First-principles data

Formula, Symmetry, System, Functional, Remark, Computed band gap [eV], expt.
rhombohedral graphite (C), -, "initial space group R-3m, form 2", r2SCAN, doubtful: so small a gap may close between the k-points, 0.04, "C (phase not stated): band gap 5.5 eV (293 K, insulating carbon)"
orthorhombic K4ZnSb2, "C222_1, #20", -, WC, -, 0.98, -
monoclinic ordered Hf0.5Zr0.5SSe, "Pm, #6", -, GW (G0W0 from PBE), -, 1.06, -
Janus SnSSe, -, -, HSE06, -, 1.50, "SnSSe (alloy, P-3m1): band gap 1.59 eV (nanostructure, diffuse reflectance)"
tetragonal YScO3, "I4/mcm, #140", -, mBJ, -, 4.17, "YScO3 (phase not stated): band gap 5.8 eV (film, co-sputtered on Ge)"
orthorhombic HfSnO4, "Pmmn, #59", at 8 GPa, PBE0@PBE, -, 4.48, -
monoclinic Ge2SiN4, "P2_1/m, #11", -, PBE0, -, 4.82, -
CsCl-type AgCl, -, -, r2SCAN, -, 1.19, AgCl (Fm-3m): band gap 3.2 eV (indirect)
SnAsSe3, -, "2D sheet, uniaxial ΔL/L0 = +1.2% along the in-plane direction orthogonal to a shortest lattice vector", HSE03, "doubtful: the k-points may have missed a band edge, or a crossing of bands", 0.97, -
orthorhombic ordered Ta0.75Nb0.25C, "Pmmm, #47", [001] axis strained uniaxially by +0.75%, PBE, -, 0.00, -
ScGe2SbS5, -, "2D sheet, isotropic in-plane strain of -2%", HSE06, -, 1.02, -
AgLaO2, I41/amd, -, HSE03, -, 1.32, -
w-BAs, -, -, GFN1-xTB (tight binding), -, 2.00, "BAs (zincblende, F-43m): band gap 1.82 eV"
alpha-NaOH, -, "+4.5% biaxial strain in (001), no Poisson relaxation", HSE06@PBE, -, 4.49, -
monoclinic ordered Ta1.5Nb0.5O5, "Pm, #6", [001] axis strained uniaxially by +1%, HSE06@PBE, -, 3.73, -
HfTi2Se6, -, "2D sheet, uniaxial ΔL/L0 = -1.2% along the in-plane direction orthogonal to a shortest lattice vector", PBEsol, -, 0.00, -
tetragonal ordered MgS0.5Se0.5, "P-4m2, #115", [001] axis strained uniaxially by -1.6%, r2SCAN+D3(BJ), -, 3.55, -
monoclinic ordered NbAs0.25P0.75, "C2, #5", biaxially strained by -1% in the (010) plane, PBEsol, -, 0.00, -
orthorhombic TiWO4, "Cmmm, #65", biaxially strained by +2.4% in the (001) plane, PBE, -, 0.00, -
NbMoN2, P4/mmm, -, revTPSS, -, 0.00, -
hexagonal NbRu4MoC6, "P-6m2, #187", "uniaxially strained by +4.5% along [0001], zero transverse strain", PBE, -, 0.00, -
tetragonal ordered Cu2Cd0.5Zn0.5SnS4, "P-42m, #111", -, r2SCANh, -, 0.99, -
rhombohedral CoHfO3, "R-3, #148", -, HSE06, -, 4.17, -
AuGaSeTe, P-3m1, -, PBE+D3(BJ), -, 0.00, -
tetragonal ordered Mn3In0.5Ga0.5C, "P4/mmm, #123", -, PBE, -, 0.00, -
monoclinic ZrSi2O6, "C2, #5", -, PBE, -, 5.16, -
wurtzite CdS, P63mc, -1.6% biaxial strain in the (0001) plane, PBE, -, 1.09, unstrained CdS (P63mc): band gap 2.5 eV (298 K)
orthorhombic CdHgZnS3, "Imm2, #44", shear strain of +2.25% between the [001] and [100] directions, GLLB-SC, -, 1.74, -
HfZr2TiO8, Cmmm, -1% biaxial strain in the (001) plane, HSE06, -, 4.14, -
NaAlMo2O8, P2, on the lattice of AgAlMo2O8, PW91, -, 2.19, "unstrained NaAlMo2O8 (monoclinic, C2/c): optical gap 4.5 eV (ceramic, diffuse reflectance)"
alpha-FeSi2, -, -, rVV10, -, 0.00, "FeSi2 (β, Cmce): band gap 0.86 eV (77 K, indirect, optical measurements)"
rhombohedral ordered Mg0.5Zn0.5O, "R3m, #160", -, LDA, -, 1.62, "Mg0.5Zn0.5O (alloy, P63mc): band gap 4.5 eV (film)"